DFT results

BiInO3 (space group Pnma) by PBE+D3 → calculated smallest direct gap 2.402 eV
TiSiO4 (space group Cmmm), +3% biaxial strain in the (001) plane, other dimensions held by PBE → calculated smallest direct gap 1.196 eV
orthorhombic MgSiN2 (space group Pna21) by HSE06@PBE → calculated smallest direct gap 5.937 eV; vs experimental value: MgSiN2 (Pna21): smallest direct gap 6.35 eV (film, optical transmittance)
CuGaCl2Br2 (space group Cm) by PBEsol0 → calculated smallest direct gap 2.805 eV
MoS2, 2D sheet by PBE → calculated smallest direct gap 1.679 eV
marshite (CuI) by HSE06 → calculated smallest direct gap 2.679 eV; vs experimental value: band gap 2.95 eV (sphalerite, 298 K, direct)
CsInO2 (space group P63/mmc) by GW (G₀W₀@PBE) → calculated smallest direct gap 3.349 eV
Ga2AlAs3 (space group Imm2), (001) biaxial strain, ε = -2% by GLLB-SC → calculated smallest direct gap 1.823 eV
WZ AlAs, (0001) biaxial strain, ε = +3% by PBE0 → calculated smallest direct gap 2.544 eV; vs experimental value: unstrained AlAs (F-43m): smallest direct gap 3.13 eV (Γ point)
Pb2TiHfO6 (space group P4/mmm), at 8 GPa by PBEsol → calculated smallest direct gap 1.592 eV
ordered Cd0.5Hg0.5S0.75Se0.25 (space group P3m1), (10-10) biaxial strain, ε = +1% by LDA (remark: doubtful: the gap is so narrow that the bands may be crossed or inverted) → calculated smallest direct gap 0.032 eV
ordered Hf0.5Zr0.5O2 (space group Pc) by HSE06@PBE → calculated smallest direct gap 6.305 eV
SnSi6C7 (space group R3m) by GFN1-xTB (tight binding) → calculated smallest direct gap 2.485 eV
Si5GeN8 (space group Pm), +3% biaxial strain in the (001) plane by vdW-DF-cx → calculated smallest direct gap 3.671 eV
InGa2As3 (space group P3m1), +1.6% biaxial (10-10) strain at constant perpendicular cell length by PBE0 (remark: doubtful: the step to a band edge, which was taken from another method's bands, may not hold here) → calculated smallest direct gap 0.999 eV
LuScTaNbO8 (space group P2), (010) biaxial strain, ε = +3% by LAK → calculated smallest direct gap 4.043 eV
InGaAl2P4 (space group Pm), +1.5% uniaxial strain along [010] by HSE06@PBE → calculated smallest direct gap 2.178 eV
wurtzite AlN (space group P63mc) by GW (G₀W₀@PBEsol) → calculated smallest direct gap 5.764 eV; vs experimental value: band gap 6.2 eV (wurtzite, 300 K, direct)
ordered Ga1.5Al0.5BN3 (space group Cm), external pressure of 10 GPa by HSE06@PBE → calculated smallest direct gap 4.334 eV
Li2HN (space group R3m) by HSE03 → calculated smallest direct gap 3.792 eV
Na4TeO5 (space group P-1), (100) biaxial strain, ε = -2.4% by PBE0@PBE → calculated smallest direct gap 4.626 eV
La4N2Se3 (space group Pnnm), cell parameters taken from La4N2S3 by r2SCAN+D3(BJ)-ATM → calculated smallest direct gap 1.739 eV
2H-SnS2, (0001) biaxial strain, ε = -1% by HSE06@PBE → calculated smallest direct gap 2.699 eV; vs experimental value: unstrained SnS2 (CdI2 type, P-3m1): smallest direct gap 2.88 eV (single crystal, forbidden direct transitions, optical absorption)
ordered WS0.5Se1.5 (space group P3m1) by r2SCAN+rVV10 → calculated smallest direct gap 1.444 eV
NaNbO3 (space group R3c) by HSEsol → calculated smallest direct gap 4.079 eV; vs experimental value: NaNbO3 (Pbcm): smallest direct gap 4.45 eV (295 K, spectroscopic ellipsometry)
ordered Ge0.5Sn0.5SSe, 2D sheet, cell parameters taken from ZrSnS2Se2 by HSE06 → calculated smallest direct gap 1.455 eV
beta-GaSe by GW (G₀W₀@PBEsol) → calculated smallest direct gap 1.728 eV; vs experimental value: smallest direct gap 1.97 eV (powder, diffuse reflectance)
LiInTe2 (space group P3m1), (0001) biaxial strain, ε = +1.5% by LAK → calculated smallest direct gap 0.310 eV; vs experimental value: unstrained LiInTe2 (chalcopyrite, I-42d): band gap 1.46 eV
cubic SbNa3 by GW (G₀W₀@PBE) → calculated smallest direct gap 1.115 eV; vs experimental value: SbNa3 (hexagonal, Na3As type, P63/mmc): band gap 1.1 eV (n-type)
ordered Sn0.5Ge0.5S0.25Se0.75 (space group Pm), (001) biaxial strain, ε = -2% by vdW-DF-cx → calculated smallest direct gap 0.672 eV
BCT-ZnO by HSE06@PBE → calculated smallest direct gap 2.499 eV; vs experimental value: ZnO (wurtzite, P63mc): band gap 3.2 eV
Sb4Te2Se (space group R-3m), cell parameters taken from Bi4Te2Se by PBEsol (remark: doubtful: the gap is so narrow that the bands may be crossed or inverted) → calculated smallest direct gap 0.096 eV